First-principles data

compound & symmetry & system & functional & remark & result & measured \\
\hline
HgPbSe & P3m1, #156 & - & HSE06 & doubtful: it includes the strain energy of another functional's geometry & formation energy -0.3 eV/atom & - \\
ordered SrPb$_2$O$_2$Br$_{0.5}$Cl$_{1.5}$ & P1, #1 & - & evGW0@r2SCAN & - & calculated bandgap energy 3.6 eV & - \\
HfPtS$_3$Te & P3m1, #156 & uniaxial strain ∥ [0001]: +3% & r2SCAN+rVV10 & - & a-axis length 3.688 Å; unit-cell edge length c 11.97 Å; mass density 7.032 g/cc; mean nearest-neighbor separation 2.531 Å; min. Hf–1NN distance 2.546 Å; longest Hf bond length in the first coordination shell 2.563 Å & - \\
CuAsSe & Pbcn, #60 & - & PBEsol & - & cell volume per atom 21 A^3/atom & volume = 21.29 Å³/atom (diffraction) \\
C$_{16}$H$_{24}$F$_4$CuN$_2$ & C2, #5 & - & TPSSh & - & calculated bandgap energy 3.3 eV & - \\
BrF5 & Cmc21 & - & GLLB-SC & doubtful & conduction-band effective mass 5.21 m_e & - \\
LiGaMn$_2$O$_6$ & R3, #146 & antiferromagnetic order between adjacent (0001) planes & r2SCAN0 & - & calculated smallest direct gap 3.915 eV; maximum local spin moment 2.971 μ_B & - \\
Mg$_2$ZrAg & I4/mmm, #139 & - & r2SCAN & - & density of states within about 0.2 eV of the Fermi energy 0.432 states/eV per atom & - \\
Sn₂ReS₃Se₃ & Cm & - & r2SCAN+rVV10 & - & density of states within about 0.2 eV of the Fermi energy 0.165 states/eV per atom & - \\
MnTiO3 & Pnma & - & PBEsol & not the ground state & maximum local spin moment 4.361 μ_B & MnTiO3 (R-3): ordered moment = 4.55 μB (powder, for Mn, 4.2 K, neutron diffraction) \\
α-CO & - & uniaxial strain ∥ [001]: -3.6% & rev-vdW-DF2 & - & calculated bandgap energy 5.7 eV & - \\
ordered PbGe$_{0.75}$Sn$_{0.25}$ & Cmm2, #35 & - & PBEsol & - & reflectance at 589 nm 51.28 %; n at 589 nm 4.197; k (589 nm) 2.729; n at 193 nm 0.668; k (193 nm) 1.864 & - \\